Calculated properties

Crystal & Symmetry & System & measured & Method & Unit-cell edge length a [Å] & c-axis lattice parameter [Å] & ρ$_{calc}$ [g cm⁻³] & Average distance from each atom to its closest neighbor [Å] & Shortest Ta nearest-neighbour distance [Å] & Longest Ta–X distance (X = first-shell neighbor) [Å] \\
\hline
Ba3SrTa2O9 & P63/m & +2.4% biaxial strain in the (0001) plane & unstrained Ba3SrTa2O9 (P63/m): a = 6.078, c = 15.336 Å (diffraction) & HSE06 hybrid DFT & 6.222 & 15.11 & 6.593 & 2.147 & 1.903 & 2.134 \\